We ran DFT-PBE on KO3Br in R3m and found that its mean atomic volume is 19 Å^3/atom. Experiment gives it a volume of 16.95 Å³/atom (diffraction).
When ZnTe (-2.4% biaxial strain parallel to (001)) is calculated with DFT-PBEsol, the mean atomic volume is 27 Å^3/atom. In the lab, unstrained ZnTe (F-43m) shows a volume of 28.08 Å³/atom (diffraction).
When AlP2 in P6/mmm, no. 191 is calculated with AM05, the mean atomic volume is 15 Å^3/atom.
We ran DFT-PBE on MgCu2-type YPt2 and found that its mean atomic volume is 19 Å^3/atom. In the lab, it shows a volume of 18.22 Å³/atom (diffraction).
We ran PET-OMat-S (machine-learned potential) on B2NAs in P-4m2, no. 115 and found that its mean atomic volume is 10 Å^3/atom.
When HfZrSiN3 in I4mm, no. 107 is calculated with DFT-r2SCAN, the mean atomic volume is 11 Å^3/atom.
When PbHg2 in P6/mmm, no. 191 is calculated with DFT-PBEsol, the mean atomic volume is 25 Å^3/atom.
When Ir3Ag in P4/mmm, no. 123 is calculated with DFT-PBE, the mean atomic volume is 15 Å^3/atom.